When a (100)-oriented CuAuNi2 surface [I-4m2, no. 119] (film 5.5 angstroms in thickness) is calculated with r²SCAN (remark: doubtful), the spin polarization near the Fermi level is -64.72 %.
When the (100) surface of CsCdInP2 [C2/m] (20.5 Å film) is calculated with HSE06, the electron affinity χ is 2.57 eV.
When Pt4La2Mg3Ca [C222, no. 21] is calculated with SCAN+rVV10, the heat of formation is -1.02 eV atom⁻¹.
We ran MACE-MPA-0 (machine-learned potential) on RuV8 [I4/mmm, no. 139] and found that its volume is 13.4 A^3/atom.
When MnBr2 [P63mc, no. 186] is calculated with r²SCAN50, the calculated largest E_g near the Fermi energy is 7.561 eV, the calculated gap between the highest occupied and lowest unoccupied levels is 7.561 eV and the maximum local spin moment is 4.656 μB. Measurements on MnBr2 (CdI2 type, P-3m1) find an ordered moment of 5 μB (for Mn). Measurements on MnBr2 (P-3m1) find a band gap of 4.4 eV (film, 1 layer, 1.7 K, scanning tunnelling spectroscopy).
When a neutral C interstitial in VTaC2 [P3] (36-atom cell, from the pure elements) is calculated with HSE06 (remark: doubtful: it includes the strain energy of another functional's geometry), the formation energy E_f is -0.48 eV.
We ran LDA on W substituting for Sn in IrSn2 [Fm-3m] (1 in 16) (remark: doubtful: it includes the strain energy of another functional's geometry) and found that its substitution energy E_sub is 0.70 eV.
When a neutral Zn antisite on the Al site (Zn_Al) (next to 6 Al and 6 Zn) in Al3Zn2 [P-3m1, no. 164] (calculated in a cell of 35 atoms) is calculated with r²SCAN+rVV10, the electronic density of states near the Fermi level (within about 0.4 eV) is 0.344 states/eV per atom.
When Ti2ZrMoS8 [C2/m] is calculated with r²SCAN+rVV10, the mean interatomic distance between sulfur and its 3 nearest neighbouring atoms is 2.463 angstrom.
We ran PBEsol on a (110)-oriented PtFeTi2 surface [P4/mmm, no. 123] (film 10.1 angstroms in thickness) and found that its electronic density of states near the Fermi level (within about 0.2 eV) is 0.933 states/eV per atom.
When Sb substituting for Ge in GeSi3 [Pmm2] (1 in 8) is calculated with r²SCAN, the a is 3.875 angstrom, the b is 6.407 angstrom, the unit cell dimension c is 6.766 angstrom, the avg. dopant–NN distance (4 neighbors) is 2.594 angstrom and the ΔV/V (per-atom volumes) is 1.500 %.
When Ni3CoZr4Si4 [Pm, no. 6] is calculated with r²SCAN, the heat of formation is -0.91 eV atom⁻¹.